When neutral Ta on the Mo site in TaWMoN₃ in R3 (vs. pure elements, 24 atoms/cell) is calculated with DFT (PBE), the formation energy is -1.68 eV.
We ran AM05 on the (100) surface of AuIn4 in C2/m (9.1 Å film) (remark: doubtful: it includes the strain energy of another functional's geometry) and found that its surface energy is 0.51 J/m2.
When TiNbSi₄ in F222 is calculated with DFT (PBEsol), the density of states within about 0.4 eV of the Fermi level is 0.286 states/eV per atom.
We ran AM05 on HgIn2Te4 in I-42m and found that its formation energy is -0.28 eV/atom.
When the (100) surface of β-Ga2O3 in C2/m (6.0 Å film) is calculated with PBE+D3, the calculated smallest direct gap is 2.276 eV. Experimentally, bulk Ga2O3 (β, C2/m) has a smallest direct gap of 4.9 eV (ARPES).
When LiCu in P4/mmm is calculated with DFT (PBEsol), the volume is 12.3 Å³/atom.
We ran DFT (PBEsol) on the (010) face of lithium tantalate (LiTaO₃) in Cmcm (3.8 Å thick layer) and found that its surface energy is 3.19 J/m2.
When the (001) surface of B20 MnSi in P213 (6.8 Å film) is calculated with DFT (LDA), the density of states within about 0.2 eV of the Fermi level is 0.643 states/eV per atom, the spin polarisation near the Fermi level is -16.86 % and the largest spin moment on one atom is 3.141 μB.
We ran DFT (PBE) on a sheet of SbVSe₄ in P2/m (2L) and found that its work function is 5.27 eV.
We ran DFT (PBE) on Mn on the Cr site in CuAlCr₄S₈ in I-4m2 (1-in-8 replacement) and found that its substitution energy is 0.57 eV.
When Ir₂RhAl₃ in P-3m1 is calculated with MACE-MPA-0 (machine-learned potential), the transverse speed of sound in a polycrystal is 3.047 km/s and the elastic Debye temperature is 424.8 K.
When rocksalt zinc oxide is calculated with DFT (LDA), the volume is 9.4 Å³/atom. Measurements on ZnO (P63mc) find a volume of 11.90 Å³/atom (293 K, diffraction).
When WZr3Se8 in Pmm2 is calculated with PET-OMAD-S (machine-learned potential) (remark: doubtful: it includes the strain energy of another functional's geometry), the formation energy is -1.01 eV/atom.
When a sheet of arsenic triselenide (As₂Se₃) in C2/m (3L) is calculated with PBE+D3(BJ), the electron affinity is 4.43 eV.
When Ge on the In site in a sheet of BiInS₃ (1-in-7 replacement) is calculated with HSE06@PBE (remark: doubtful), the electron affinity is 5.18 eV.
We ran DFT (LDA) on BaSc₂ZrO₆ in Pmc2₁ (remark: doubtful: it includes the strain energy of another functional's geometry) and found that its formation energy is -3.79 eV/atom.
When the (110) face of chalcopyrite MgSnAs₂ (10.8 Å thick layer) is calculated with DFT (PBEsol), the electron affinity is 4.44 eV.
When ordered BeSe₀.₇₅S₀.₂₅ in P-43m is calculated with PW91 (remark: doubtful: it includes the strain energy of another functional's geometry), the energy of mixing from BeSe and BeS in the F-43m structure is 11.25 meV/atom.
When Pd on the Au site (next to 4 Au and 8 Pt) in Pt₅Au₃ in I4/mmm (1-in-12 replacement) is calculated with LDA (VWN), the density of states within about 0.4 eV of the Fermi level is 0.996 states/eV per atom.
When the (111) face of platinum (Pt) (20.6 Å thick layer) is calculated with DFT (PBE), the surface energy is 1.56 J/m2. In experiments on Pt (Fm-3m), the mean surface energy is 2.28 J/m² (solid at melting point).
When BaSrHfTiO6 in Pmmm is calculated with DFT (PBEsol), the elastic Debye temperature is 554.0 K.
We ran DFT (r2SCAN) on Pb substituting for In in In2AlP2Sb in I-4m2 (1 in 10) (remark: doubtful: the moment doesn't fit the electron count, so bands are partly filled on this k-mesh) and found that its net spin moment of the cell is 0.750 μB and its largest spin moment on one atom is 0.079 μB.
When RbAsO₃ in Pm-3m is calculated with revPBE, the calculated band gap is 0.00 eV.
When GeSb₂STe₃ in R3m is calculated with AM05 (remark: doubtful: it includes the strain energy of another functional's geometry), the formation energy is -0.15 eV/atom.
We ran SevenNet-l3i5 (machine-learned potential) on the (100) face of YZnAsO in P4/nmm (4.0 Å thick layer) and found that its surface energy is 0.66 J/m2.
When GeCr2SiTe6 in R3 is calculated with rev-vdW-DF2, the largest spin moment on one atom is 3.021 μB.
When the (0001) surface of h-MgO in P63/mmc (12.7 Å film) is calculated with DFT (PBE), the electron affinity is 2.18 eV. In the lab, MgO (Fm-3m) shows an electron affinity of 1.2 eV.
When Pt on the Ni site in Fe₂Ni in P-3m1 (1-in-9 replacement) is calculated with DFT (PBEsol), the lattice constant a is 3.984 Å, the lattice constant c is 2.432 Å, the mean distance from the doped site to its 8 nearest neighbours is 2.497 Å and the change in volume per atom is 2.002 %.
We ran DFT (PBEsol) on a sheet of NbTaS2Se2 and found that its work function is 5.80 eV.
When S on the N site in Zr₂CN in R-3m (1-in-7 replacement) is calculated with DFT (PBEsol), the density of states within about 0.4 eV of the Fermi level is 0.264 states/eV per atom.
When the (100) face of InAg₃ in I4/mmm (6.3 Å thick layer) is calculated with PBE+D4, the work function is 4.13 eV.
We ran DFT (PBEsol) on ThPd₂Si₂ in I4/mmm and found that its volume is 17.5 Å³/atom.